Calculated properties

LDA run on O6RuSr2Zr [C2/m, No. 12] (remark: doubtful) finished: formation energy = -3.04 eV per atom
PBE run on marcasite-type ruthenium diantimonide [Pnnm, No. 58] finished: formation energy = -0.23 eV per atom; vs measured: formation enthalpy -50.39 kJ/mol (powder, high-temperature direct synthesis calorimetry)
PBE+SOC run on CHfN3Zr3 [Amm2, No. 38] (remark: doubtful: it includes the strain energy of another functional's geometry) finished: formation energy = -1.56 eV per atom
RPBE run on C3N2Nb4 [C2/m, No. 12] (remark: doubtful: it includes the strain energy of another functional's geometry) finished: formation energy = -0.44 eV per atom
r2SCAN run on AsGaIn5Sb5 [Cm, No. 8] finished: formation energy = -0.24 eV per atom
MACE-MPA-0+D3(BJ) (machine-learned potential) run on yttrium indium oxide (YInO3) [R32, No. 155] finished: formation energy = -2.75 eV per atom
PBE run on Cd3K4O6Zn [P1, No. 1] (remark: doubtful: it includes the strain energy of another functional's geometry) finished: formation energy = -1.16 eV per atom
PBE run on alpha-quartz germanium dioxide [P3_221, No. 154] finished: formation energy = -1.59 eV per atom; vs measured: formation enthalpy -131.7 kcal/mol (quartz type)